ZrSr₂GeS₅ (Cmc2₁) | HSE06 hybrid DFT | calculated Eg^dir 1.12 eV | bandgap calculated with spin–orbit coupling (SOC) 0.79 eV
RaN₂H₁₄B₂ (Pnc2) | HSE06 hybrid DFT | calculated Eg^dir 6.89 eV | bandgap calculated with spin–orbit coupling (SOC) 6.83 eV | calculated minimum direct band gap with spin-orbit coupling 6.83 eV
In₂H₂Te₂SO₁₁ (C2/c) | HSE06 hybrid DFT | calculated Eg^dir 5.19 eV | bandgap calculated with spin–orbit coupling (SOC) 5.07 eV | calculated minimum direct band gap with spin-orbit coupling 5.15 eV
Mg2InTaO6 (R3) | r2SCAN meta-GGA | calculated Eg^dir 4.54 eV | bandgap calculated with spin–orbit coupling (SOC) 4.42 eV
La2HfN2Te2 (I4/mmm) | HSE06 hybrid DFT | calculated Eg^dir 1.24 eV | bandgap calculated with spin–orbit coupling (SOC) 1.02 eV | calculated minimum direct band gap with spin-orbit coupling 1.02 eV
BeHBr (Cmc2₁) | HSE06 hybrid DFT | calculated Eg^dir 6.21 eV | bandgap calculated with spin–orbit coupling (SOC) 6.00 eV
ZnPrSbO (P4/nmm) | HSE06 hybrid DFT (remark: 4f levels left out) | calculated Eg^dir 0.75 eV
NaGaO2 (Pna21) | HSE06 hybrid DFT | calculated Eg^dir 4.66 eV | bandgap calculated with spin–orbit coupling (SOC) 4.66 eV
AgBaNaGeS₄ (I-4) | HSE06 hybrid DFT | calculated Eg^dir 2.73 eV | bandgap calculated with spin–orbit coupling (SOC) 2.71 eV
AgSeO3 (C2/m) | HSE06 hybrid DFT | calculated Eg^dir 1.61 eV
Mn₂CaAsN (Cmcm) | HSE06 hybrid DFT | calculated Eg^dir 1.58 eV
As₂Te₃O₁₁ (P-1) | GW (G0W0 from r2SCAN) | calculated Eg^dir 5.45 eV | quasiparticle weight at the valence band maximum 0.78 | Z_CBM 0.82 | bandgap calculated with spin–orbit coupling (SOC) 5.38 eV | calculated minimum direct band gap with spin-orbit coupling 5.40 eV
BiEuSr₂O₆ (R-3) | HSE06 hybrid DFT | calculated Eg^dir 3.44 eV
SnB2O3F2 (P31m) | HSE06 hybrid DFT | calculated Eg^dir 5.96 eV | bandgap calculated with spin–orbit coupling (SOC) 5.71 eV | calculated minimum direct band gap with spin-orbit coupling 5.91 eV; vs experiment: band gap = 5.1 eV (powder, UV-vis reflectance)
Hg₂Ba₅Sb₄O₂ (C2/m) | HSE06 hybrid DFT | calculated Eg^dir 0.05 eV | bandgap calculated with spin–orbit coupling (SOC) 0.00 eV
WBiSbO₆ (C2) | HSE06 hybrid DFT | calculated Eg^dir 3.37 eV | bandgap calculated with spin–orbit coupling (SOC) 2.95 eV | calculated minimum direct band gap with spin-orbit coupling 3.22 eV
Ra₄CaCu₂O₉C (Amm2) | HSE06 hybrid DFT (remark: Its Cu is formally divalent, but has no moment here. Opposed spins weren't tried, and may lie lower and have a far wider gap, so this state and its values may be false) | calculated Eg^dir 2.22 eV | bandgap calculated with spin–orbit coupling (SOC) 1.91 eV | calculated minimum direct band gap with spin-orbit coupling 2.19 eV
Fe₂K₉O₇ (P2₁3) | HSE06 hybrid DFT | calculated Eg^dir 3.37 eV
Nb₂NiO₆ (P4₂/mnm) | HSE06 hybrid DFT | calculated Eg^dir 3.64 eV; vs experiment: Nb2NiO6 (columbite-type orthorhombic, Pbcn): band gap = 2.2 eV
Sc₂CeCs₂S₆ (C2/m) | HSE06 hybrid DFT | calculated Eg^dir 2.57 eV | bandgap calculated with spin–orbit coupling (SOC) 2.37 eV
C12H14O3 (P-1) | HSE06 hybrid DFT | calculated Eg^dir 5.30 eV | bandgap calculated with spin–orbit coupling (SOC) 5.22 eV
KPH₄ (Cmcm) | HSE06 hybrid DFT | calculated Eg^dir 3.39 eV | bandgap calculated with spin–orbit coupling (SOC) 3.14 eV
Cs₄V₂O₁₉S₄ (P-1) | HSE06 hybrid DFT | calculated Eg^dir 3.40 eV | bandgap calculated with spin–orbit coupling (SOC) 3.40 eV
K2InTiCl6 (P-1) | r2SCAN+U+rVV10 | calculated Eg^dir 1.75 eV
Na3As (Fm-3m) | r2SCAN meta-GGA | calculated Eg^dir 0.87 eV
InLaBaS₄ (P2₁/m) | HSE06 hybrid DFT | calculated Eg^dir 2.68 eV | bandgap calculated with spin–orbit coupling (SOC) 2.48 eV
FeSe₂O₅ (C2/c) | HSE06 hybrid DFT | calculated Eg^dir 2.81 eV
Nb₂CaSr₃O₉ (P2₁/c) | HSE06 hybrid DFT | calculated Eg^dir 4.75 eV | bandgap calculated with spin–orbit coupling (SOC) 4.72 eV
TaAlS₄ (P2/m) | HSE06 hybrid DFT | calculated Eg^dir 0.57 eV | bandgap calculated with spin–orbit coupling (SOC) 0.54 eV | calculated minimum direct band gap with spin-orbit coupling 0.54 eV
SnAg₂K₂S₄ (P2/c) | r2SCAN+rVV10 | calculated Eg^dir 1.84 eV | bandgap calculated with spin–orbit coupling (SOC) 1.76 eV; vs experiment: SnAg2K2S4 (orthorhombic): band gap = 2.66 eV
SnAcKO₄ (I4mm) | r2SCAN meta-GGA | calculated Eg^dir 3.93 eV | bandgap calculated with spin–orbit coupling (SOC) 3.56 eV
SrRh2(SeO3)4 (P2/m) | GW (G0W0 from r2SCAN) | calculated Eg^dir 3.21 eV | quasiparticle weight at the valence band maximum 0.74 | Z_CBM 0.76 | bandgap calculated with spin–orbit coupling (SOC) 3.18 eV | calculated minimum direct band gap with spin-orbit coupling 3.22 eV